AsSe2SiZr2 in P-4m2, #115 by r²SCAN => phonon-limited resistivity at 300 K along the best direction in r2SCAN 25.19 μΩ cm
Li2AgAu in Fm-3m by r²SCAN => phonon-limited resistivity at 300 K along the best direction in r2SCAN 8.24 μΩ cm, ratio of the highest to the lowest resistivity by direction in r2SCAN 1, phonon-limited resistivity at 77 K by Ziman's formula in r2SCAN 1.64 μΩ cm, rise of the phonon-limited resistivity with temperature at 300 K in r2SCAN 0.361 % per K, Drude lifetime of the electrons at 300 K in r2SCAN 11.1 fs, plasma energy in r2SCAN 7.30 eV
TcTi in Pm-3m, #221 by r²SCAN => phonon-limited resistivity at 300 K along the best direction in r2SCAN 8.12 μΩ cm, ratio of the highest to the lowest resistivity by direction in r2SCAN 1, phonon-limited resistivity at 77 K by Ziman's formula 0.95 μΩ cm, rise of the phonon-limited resistivity with temperature at 300 K in r2SCAN 0.38 % per K, Drude lifetime of the electrons at 300 K in r2SCAN 10.0 fs, plasma energy in r2SCAN 7.75 eV
VTc in Pm-3m by r²SCAN => phonon-limited resistivity at 300 K along the best direction in r2SCAN 6.05 μΩ cm, ratio of the highest to the lowest resistivity by direction in r2SCAN 1, phonon-limited resistivity at 77 K by Ziman's formula 0.54 μΩ cm, rise of the phonon-limited resistivity with temperature at 300 K in r2SCAN 0.40 % per K, Drude lifetime of the electrons at 300 K in r2SCAN 27.3 fs, plasma energy in r2SCAN 5.44 eV
rock-salt yttrium arsenide by r²SCAN => phonon-limited resistivity at 300 K along the best direction in r2SCAN 35.63 μΩ cm, ratio of the highest to the lowest resistivity by direction in r2SCAN 1, phonon-limited resistivity at 77 K by Ziman's formula in r2SCAN 4.55 μΩ cm, rise of the phonon-limited resistivity with temperature at 300 K in r2SCAN 0.37 % per K, Drude lifetime of the electrons at 300 K in r2SCAN 46.3 fs, plasma energy in r2SCAN 1.72 eV
AlLiNiSi in F-43m, #216 by r²SCAN => phonon-limited resistivity at 300 K along the best direction in r2SCAN 14.62 μΩ cm, ratio of the highest to the lowest resistivity by direction in r2SCAN 1, phonon-limited resistivity at 77 K by Ziman's formula in r2SCAN 1.89 μΩ cm, rise of the phonon-limited resistivity with temperature at 300 K in r2SCAN 0.385 % per K, Drude lifetime of the electrons at 300 K in r2SCAN 19.8 fs, plasma energy in r2SCAN 4.11 eV
Pt2CuZn in Fm-3m by r²SCAN => phonon-limited resistivity at 300 K along the best direction in r2SCAN 2.51 μΩ cm, ratio of the highest to the lowest resistivity by direction in r2SCAN 1, phonon-limited resistivity at 77 K by Ziman's formula in r2SCAN 0.48 μΩ cm, rise of the phonon-limited resistivity with temperature at 300 K in r2SCAN 0.351 % per K, Drude lifetime of the electrons at 300 K in r2SCAN 55.8 fs, plasma energy in r2SCAN 5.91 eV
BaRh2Al9 in P6/mmm by r²SCAN => phonon-limited resistivity at 300 K along the best direction in r2SCAN 10.95 μΩ cm, ratio of the highest to the lowest resistivity by direction in r2SCAN 2.16, phonon-limited resistivity at 77 K by Ziman's formula in r2SCAN 2.41 μΩ cm, rise of the phonon-limited resistivity with temperature at 300 K in r2SCAN 0.38 % per K, Drude lifetime of the electrons at 300 K 24.5 fs, plasma energy in r2SCAN 3.42 eV
VP in P-6m2 by r²SCAN => phonon-limited resistivity at 300 K along the best direction in r2SCAN 17.48 μΩ cm, ratio of the highest to the lowest resistivity by direction in r2SCAN 1.95, phonon-limited resistivity at 77 K by Ziman's formula in r2SCAN 1.52 μΩ cm, rise of the phonon-limited resistivity with temperature at 300 K 0.44 % per K, Drude lifetime of the electrons at 300 K in r2SCAN 36.1 fs, plasma energy in r2SCAN 2.29 eV
Sc3Sb2S in P-3m1 by r²SCAN => phonon-limited resistivity at 300 K along the best direction in r2SCAN 32.78 μΩ cm, ratio of the highest to the lowest resistivity by direction in r2SCAN 2.18, phonon-limited resistivity at 77 K by Ziman's formula in r2SCAN 5.34 μΩ cm, rise of the phonon-limited resistivity with temperature at 300 K in r2SCAN 0.371 % per K, Drude lifetime of the electrons at 300 K in r2SCAN 11.7 fs, plasma energy in r2SCAN 3.23 eV
Ba4Sn3Tl in Pmm2, #25 by r²SCAN => phonon-limited resistivity at 300 K along the best direction in r2SCAN 63.10 μΩ cm
Ni5Be3H in P4/mmm by r²SCAN => phonon-limited resistivity at 300 K along the best direction in r2SCAN 6.34 μΩ cm, ratio of the highest to the lowest resistivity by direction in r2SCAN 1.45, phonon-limited resistivity at 77 K by Ziman's formula 0.63 μΩ cm, rise of the phonon-limited resistivity with temperature at 300 K in r2SCAN 0.463 % per K, Drude lifetime of the electrons at 300 K in r2SCAN 28.9 fs, plasma energy in r2SCAN 4.89 eV
Al5CuTi2 in P4/mmm, #123 by r²SCAN => phonon-limited resistivity at 300 K along the best direction in r2SCAN 6.82 μΩ cm, ratio of the highest to the lowest resistivity by direction in r2SCAN 1.39, phonon-limited resistivity at 77 K by Ziman's formula in r2SCAN 0.67 μΩ cm, rise of the phonon-limited resistivity with temperature at 300 K in r2SCAN 0.412 % per K, Drude lifetime of the electrons at 300 K in r2SCAN 28.5 fs, plasma energy in r2SCAN 4.52 eV
Al2LiRu in Fm-3m, #225 by r²SCAN => phonon-limited resistivity at 300 K along the best direction in r2SCAN 12.36 μΩ cm, ratio of the highest to the lowest resistivity by direction in r2SCAN 1, phonon-limited resistivity at 77 K by Ziman's formula in r2SCAN 1.85 μΩ cm, rise of the phonon-limited resistivity with temperature at 300 K in r2SCAN 0.37 % per K, Drude lifetime of the electrons at 300 K in r2SCAN 9.1 fs, plasma energy in r2SCAN 6.59 eV
cubic niobium carbide by r²SCAN => phonon-limited resistivity at 300 K along the best direction in r2SCAN 23.32 μΩ cm, ratio of the highest to the lowest resistivity by direction in r2SCAN 1, phonon-limited resistivity at 77 K by Ziman's formula in r2SCAN 3.00 μΩ cm, rise of the phonon-limited resistivity with temperature at 300 K in r2SCAN 0.40 % per K, Drude lifetime of the electrons at 300 K in r2SCAN 3.6 fs, plasma energy in r2SCAN 7.66 eV
Al4LaNi in Cmcm, #63 by r²SCAN => phonon-limited resistivity at 300 K along the best direction in r2SCAN 15.79 μΩ cm, ratio of the highest to the lowest resistivity by direction in r2SCAN 2.62, phonon-limited resistivity at 77 K by Ziman's formula 3.42 μΩ cm, rise of the phonon-limited resistivity with temperature at 300 K in r2SCAN 0.373 % per K, Drude lifetime of the electrons at 300 K in r2SCAN 12.1 fs, plasma energy in r2SCAN 4.06 eV
Al3Ir4Zn in Im-3m, #229 by r²SCAN => phonon-limited resistivity at 300 K along the best direction in r2SCAN 2.27 μΩ cm, ratio of the highest to the lowest resistivity by direction in r2SCAN 1, phonon-limited resistivity at 77 K by Ziman's formula in r2SCAN 0.32 μΩ cm, rise of the phonon-limited resistivity with temperature at 300 K in r2SCAN 0.381 % per K, Drude lifetime of the electrons at 300 K in r2SCAN 65.5 fs, plasma energy in r2SCAN 5.74 eV
B2 MgY in Pm-3m, #221 by r²SCAN => phonon-limited resistivity at 300 K along the best direction in r2SCAN 30.92 μΩ cm
1H-AlCaSi by r²SCAN => phonon-limited resistivity at 300 K along the best direction in r2SCAN 36.23 μΩ cm
NiPtZn2 in I4/mmm, #139 by r²SCAN => phonon-limited resistivity at 300 K along the best direction in r2SCAN 2.69 μΩ cm, ratio of the highest to the lowest resistivity by direction in r2SCAN 1.83, phonon-limited resistivity at 77 K by Ziman's formula in r2SCAN 0.67 μΩ cm, rise of the phonon-limited resistivity with temperature at 300 K in r2SCAN 0.355 % per K, Drude lifetime of the electrons at 300 K 27.5 fs, plasma energy in r2SCAN 6.79 eV
Be2NiPd in P4/mmm, #123 by r²SCAN => phonon-limited resistivity at 300 K along the best direction in r2SCAN 6.58 μΩ cm, ratio of the highest to the lowest resistivity by direction in r2SCAN 1.51, phonon-limited resistivity at 77 K by Ziman's formula in r2SCAN 0.79 μΩ cm, rise of the phonon-limited resistivity with temperature at 300 K in r2SCAN 0.42 % per K, Drude lifetime of the electrons at 300 K in r2SCAN 17.6 fs, plasma energy in r2SCAN 6.13 eV
beta′-AgMg by r²SCAN => phonon-limited resistivity at 300 K along the best direction in r2SCAN 3.74 μΩ cm
zirconium silicon sulfide in P4/nmm, #129 by r²SCAN => phonon-limited resistivity at 300 K along the best direction in r2SCAN 13.76 μΩ cm
C54 TiSi2 in Fddd by r²SCAN => phonon-limited resistivity at 300 K along the best direction in r2SCAN 10.35 μΩ cm, ratio of the highest to the lowest resistivity by direction in r2SCAN 1.13, phonon-limited resistivity at 77 K by Ziman's formula 0.73 μΩ cm, rise of the phonon-limited resistivity with temperature at 300 K in r2SCAN 0.42 % per K, Drude lifetime of the electrons at 300 K in r2SCAN 15.5 fs, plasma energy in r2SCAN 5.32 eV [lab value: plasma energy = 4.2 eV (Drude fit to optical constants)]
Hg2MgNa in Fm-3m, #225 by r²SCAN => phonon-limited resistivity at 300 K along the best direction in r2SCAN 12.84 μΩ cm, ratio of the highest to the lowest resistivity by direction in r2SCAN 1, phonon-limited resistivity at 77 K by Ziman's formula in r2SCAN 2.98 μΩ cm, rise of the phonon-limited resistivity with temperature at 300 K in r2SCAN 0.34 % per K, Drude lifetime of the electrons at 300 K in r2SCAN 5.9 fs, plasma energy in r2SCAN 8.05 eV
BaGa3Pd in Cmcm, #63 by r²SCAN => phonon-limited resistivity at 300 K along the best direction in r2SCAN 24.61 μΩ cm, ratio of the highest to the lowest resistivity by direction in r2SCAN 1.58, phonon-limited resistivity at 77 K by Ziman's formula in r2SCAN 5.30 μΩ cm, rise of the phonon-limited resistivity with temperature at 300 K in r2SCAN 0.35 % per K, Drude lifetime of the electrons at 300 K in r2SCAN 10.9 fs, plasma energy in r2SCAN 4.00 eV
H4PtSr2 in I4/mmm, #139 by r²SCAN => phonon-limited resistivity at 300 K along the best direction in r2SCAN 30.83 μΩ cm, ratio of the highest to the lowest resistivity by direction in r2SCAN 1.89, phonon-limited resistivity at 77 K by Ziman's formula in r2SCAN 4.62 μΩ cm, rise of the phonon-limited resistivity with temperature at 300 K in r2SCAN 0.471 % per K, Drude lifetime of the electrons at 300 K in r2SCAN 24.1 fs, plasma energy in r2SCAN 2.36 eV
Ir2Si2Th in I4/mmm, #139 by r²SCAN => phonon-limited resistivity at 300 K along the best direction in r2SCAN 11.52 μΩ cm, ratio of the highest to the lowest resistivity by direction in r2SCAN 2.54, phonon-limited resistivity at 77 K by Ziman's formula in r2SCAN 2.81 μΩ cm, rise of the phonon-limited resistivity with temperature at 300 K 0.38 % per K, Drude lifetime of the electrons at 300 K in r2SCAN 16.7 fs, plasma energy in r2SCAN 3.89 eV
half-Heusler MgPdSb in F-43m by r²SCAN => phonon-limited resistivity at 300 K along the best direction in r2SCAN 10.36 μΩ cm, ratio of the highest to the lowest resistivity by direction in r2SCAN 1, phonon-limited resistivity at 77 K by Ziman's formula in r2SCAN 1.82 μΩ cm, rise of the phonon-limited resistivity with temperature at 300 K in r2SCAN 0.355 % per K, Drude lifetime of the electrons at 300 K in r2SCAN 12.0 fs, plasma energy in r2SCAN 6.28 eV
Mg2PdRh in Fm-3m, #225 by r²SCAN => phonon-limited resistivity at 300 K along the best direction in r2SCAN 3.85 μΩ cm, ratio of the highest to the lowest resistivity by direction in r2SCAN 1, phonon-limited resistivity at 77 K by Ziman's formula in r2SCAN 0.62 μΩ cm, rise of the phonon-limited resistivity with temperature at 300 K in r2SCAN 0.36 % per K, Drude lifetime of the electrons at 300 K in r2SCAN 39.0 fs, plasma energy in r2SCAN 5.71 eV
AsGeHf in P4/nmm, #129 by r²SCAN => phonon-limited resistivity at 300 K along the best direction in r2SCAN 14.47 μΩ cm, ratio of the highest to the lowest resistivity by direction in r2SCAN 5.7, phonon-limited resistivity at 77 K by Ziman's formula in r2SCAN 3.05 μΩ cm, rise of the phonon-limited resistivity with temperature at 300 K in r2SCAN 0.362 % per K, Drude lifetime of the electrons at 300 K in r2SCAN 8.8 fs, plasma energy in r2SCAN 5.29 eV
CoLaSi3 in I4mm, #107 by r²SCAN => phonon-limited resistivity at 300 K along the best direction in r2SCAN 25.96 μΩ cm, ratio of the highest to the lowest resistivity by direction in r2SCAN 1.21, phonon-limited resistivity at 77 K by Ziman's formula in r2SCAN 2.77 μΩ cm, rise of the phonon-limited resistivity with temperature at 300 K 0.40 % per K, Drude lifetime of the electrons at 300 K in r2SCAN 12.0 fs, plasma energy in r2SCAN 3.85 eV